Simulation summary

Q: What does DFT-r2SCAN give for SnBiF [P-6m2]?
A: The calculated bandgap is 0.00 eV.

Q: What does DFT-PBE give for Co2Si [Pnma] (ferromagnetic (010) sheets with alternating magnetization)?
A: The total magnetic moment per atom is 0.00 μ_B/atom.

Q: What does PET-OMat-S (machine-learned potential) give for MgVHg6 [P-6m2] (remark: doubtful: it relaxed to a cell whose proportions differ from the given one's by over 8%)?
A: The mean atomic volume is 22.1 Å³/atom.

Experiment gives unstrained SiC (P3m1) a volume of 10.34 Å³/atom (diffraction).
Q: What does Vashishta (force field) give for 21R-SiC (uniaxial strain ε = +0.75% along [0001])?
A: The mean atomic volume is 10.4 Å³/atom.

Q: What does DFT-PBEsol give for TaTiSi2 [P21/m] (remark: doubtful: it includes the strain energy of another functional's geometry)?
A: The ΔEf is -0.68 eV atom⁻¹.

Q: What does DFT (LDA) give for Sc3AlO6 [R32] (remark: doubtful: it includes the strain energy of another functional's geometry)?
A: The ΔEf is -3.74 eV atom⁻¹.

Q: What does DFT-PBEsol give for SrMg2In [P4/mmm]?
A: The mean atomic volume is 28.4 Å³/atom.

Task: estimate the WC result for Rb4SnO4 [P-1] (uniaxial strain ε = +1% along [100]).
Answer: electron band mass 0.41 m_e

Experiment gives unstrained Y2Si2O7 (C2/m) a volume of 12.92 Å³/atom (280 K, diffraction).
Q: What does DFT-PBE give for β-Y2Si2O7 [C2/m] (uniaxial strain ε = +0.5% along [010])?
A: The mean atomic volume is 13.3 Å³/atom.

Q: What does SevenNet-0 (machine-learned potential) give for Zn2SnGeO6 [R3] ((10-10)-plane biaxial strain: -1.5%)?
A: The strain-induced change in total energy is 4.415 meV per atom and the mean in-plane stress (negative in compression) is -4.394 GPa.

Q: What does DFT-PBEsol give for CdV2SnO6 [R3]?
A: The total magnetic moment per atom is 0.20 μ_B/atom.

Task: estimate the rev-vdW-DF2 result for HfZrWSe6 [P3m1].
Answer: ΔEf -0.95 eV atom⁻¹

Task: estimate the DFT-r2SCAN result for PtNi3 [R-3m] (ferromagnetic configuration).
Answer: N(E) within ~0.4 eV of EF 1.062 states/eV per atom, spin polarisation near the Fermi level -70.59 % and highest spin moment of any atom 0.898 Bohr magnetons

Q: What does DFT-r2SCAN give for NbMoPt6 [P-6m2] (+1% uniaxial strain along [0001])?
A: The mean ε_trans is -0.276 %.

Task: estimate the DFT-PBE result for CrZrCN [Cm].
Answer: N(E) within ~0.4 eV of EF 0.216 states/eV per atom and highest spin moment of any atom 2.008 Bohr magnetons

Q: What does DFT-PBEsol give for Zn3TlPAs2 [P-6m2]?
A: The mean atomic volume is 21.1 Å³/atom.